Calculated properties

| crystal | symmetry | system | theory | remark | result | measured |
|---|---|---|---|---|---|---|
| Al₄Se₃S | - | two-dimensional structure | HSE06@PBE | - | calculated lowest direct bandgap 2.898 eV | - |
| SnSi3Ge4 | Amm2 | -3% biaxial strain in the (010) plane | GFN1-xTB (tight binding) | - | volume per atom 23.3 Å³/atom | - |
| Al2AsSb | R3m | - | PBEsol+D3 | - | hole conductivity effective mass (directional harmonic mean) 0.191 m_e | - |
| Cs₃LuBr₆ | Fm3̄m | under an applied pressure of 1 GPa | DFT (r2SCAN) | doubtful | hole conductivity effective mass (directional harmonic mean) 2.432 m_e | - |
| SnPtS4 | P3m1 | +1.6% biaxial strain in the (0001) plane, other dimensions held | DFT-LDA | - | electron effective mass m* 0.53 m_e | - |
| alpha-quartz SiO2 | P3221 | -3% biaxial strain in the (0001) plane, other dimensions held | RPBE | - | calculated lowest direct bandgap 6.059 eV | unstrained SiO2 (P42/mnm): optical gap = 8.75 eV (single crystal, 290 K, optical absorption threshold) |
| InTaO4 | Cmmm | +1% biaxial strain in the (100) plane | PET-MAD-S 1.6 (machine-learned potential) | - | volume per atom 12.5 Å³/atom | unstrained InTaO4 (P2/c): volume = 11.98 Å³/atom (diffraction) |
| tetradymite-type Sb2SeTe2 | R-3m | -1% biaxial strain in the (0001) plane | DFT-LDA | - | volume per atom 29.2 Å³/atom | unstrained Sb2SeTe2 (R-3m): volume = 30.32 Å³/atom (302 K, diffraction) |
| Cd₃ZnSn₂O₈ | Pm | - | DFT (PBEsol) | - | lattice parameter a 5.469 Å; lattice constant b 3.171 Å; c-axis lattice parameter 9.914 Å; crystallographic density Dx 7.418 g/cm³; average nearest-neighbour interatomic distance 2.112 Å; angle between the a and c axes of the conventional cell 90.05 deg | - |
| LuYZrTa | Pmm2 | at 4 GPa | DFT (PBEsol) | - | calculated electronic band gap 0.00 eV | - |
| cesium strontium bromide | Cm | in the unit cell of CsSrI₃ | DFT (PBEsol) | - | average nearest-neighbour interatomic distance 3.280 Å; mean bond length between the Br site and its 2 nearest neighbours 3.192 Å | - |
| La₂FeAlO₆ | P4/mmm | under an applied pressure of 5 GPa | BLYP | - | DOS within ~0.2 eV of EF 0.249 states/eV per atom; spin polarisation of the electronic states near the Fermi level -57.91 % | - |
| Hg₂Zn₆S₇Se | P3m1 | biaxial ε∥ = -2%, (112̄0) plane | Stillinger-Weber (force field) | - | total energy per atom referenced to zero strain 7.206 meV per atom; mean in-plane normal stress in the tension-positive convention -2.764 GPa | - |
| stannic sulfide | I4̄2d | applied [001]–[110] shear of +1.2% | DFT-LDA | - | hole conductivity effective mass (directional harmonic mean) 0.418 m_e; total energy per atom referenced to zero strain 0.233 meV per atom; stress in shear 0.247 GPa | - |
| Ta₂Cu | P4/mmm | - | AM05 | - | DOS within ~0.2 eV of EF 0.638 states/eV per atom; average Fermi velocity 4.385 10⁵ m/s | - |
| cinnabar mercury(II) telluride | - | - | MS2 | - | calculated lowest direct bandgap 0.959 eV | HgTe (zincblende, F-43m): band gap = 0.0 eV (298 K, zero-gap, direct) |
| Ni₂CuSn | Amm2 | - | PET-OMat-S (machine-learned potential) | - | volume per atom 13.3 Å³/atom | Ni2CuSn (Fm-3m): volume = 13.05 Å³/atom (diffraction) |
| TaSi₅C₅Sn | P3 | - | PET-OMat-S (machine-learned potential) | without LO-TO splitting | highest phonon wavenumber at q = 0 (without LO–TO splitting) 758 cm^-1 | - |
| TaMoN | P3m1 | in the unit cell of HfMoN | TPSS | - | DOS within ~0.2 eV of EF 0.701 states/eV per atom; average Fermi velocity 4.951 10⁵ m/s | - |
| cadmium(II) selenide | P6̄m2 | - | PBE+D4 | - | DOS within ~0.4 eV of EF 0.338 states/eV per atom; relative energy vs. the wurtzite polymorph 256.7 meV per atom | - |
| SrGeO₂ | - | two-dimensional structure | DFT (PBE) | - | electron effective mass m* 1.17 m_e | - |
| KNaNiF₄ | I4mm | +1% [110] uniaxial strain | DFT (PBEsol) | - | volume per atom 13.9 Å³/atom | - |
| Mg₃PAs | Cmme | - | DFT (PBEsol) | - | volume per atom 22.4 Å³/atom | - |
| KAgPdBr4 | Pmmm | - | DFT (PBE) | - | volume per atom 31.4 Å³/atom | - |
| Ca₃Mg₃Gd₂ | R3̄m | - | PET-OMat-S (machine-learned potential) | - | wavenumber of the lowest-lying optical phonon at the Brillouin zone centre (negative if imaginary) 36.63 cm^-1 | - |
| CuGaAl | Fmmm | +1.5% biaxial strain in the (001) plane | DFT (PBEsol) | - | DOS within ~0.2 eV of EF 0.342 states/eV per atom; total energy per atom referenced to zero strain 3.647 meV per atom; mean in-plane normal stress in the tension-positive convention 2.688 GPa | - |
| In2AlAs3 | Pm | - | MS2 | - | hole conductivity effective mass (directional harmonic mean) 0.121 m_e | - |
| Mg2LaNi9 | R-3m | -0.5% biaxial strain in the (0001) plane | PET-OMat-S (machine-learned potential) | - | total energy per atom referenced to zero strain 0.506 meV per atom; mean in-plane normal stress in the tension-positive convention -1.199 GPa | - |
| BaCrSb2 | I4/mmm | - | LAK | - | magnetic moment 0.00 μB/atom | - |
| PdTeSe | P3m1 | under biaxial strain of +3% in the (0001) plane, other dimensions fixed | rSCAN | - | DOS within ~0.2 eV of EF 0.420 states/eV per atom | - |
| Ga₂Al₂N₂AsP | P2 | biaxial ε∥ = +1.5%, (001) plane | DFT (r2SCAN) | - | volume per atom 15.8 Å³/atom | - |
| silicon(IV) selenide | P3₂21 | - | DFT-LDA | - | G_VRH 11.94 GPa; E_VRH 31.88 GPa; elastic stiffness c11 43.20 GPa; elastic stiffness c12 29.13 GPa; elastic stiffness c13 11.56 GPa | - |